DFT-HSE06 gives monoclinic Se2S (C2) a calculated band gap of 1.69 eV.
DD-r²SCANH with spin-orbit coupling predicts that PbHfO3 (Pbam) has a calculated band gap of 4.07 eV. In experiments on it, the band gap is 3.4 eV (perovskite, optical measurement).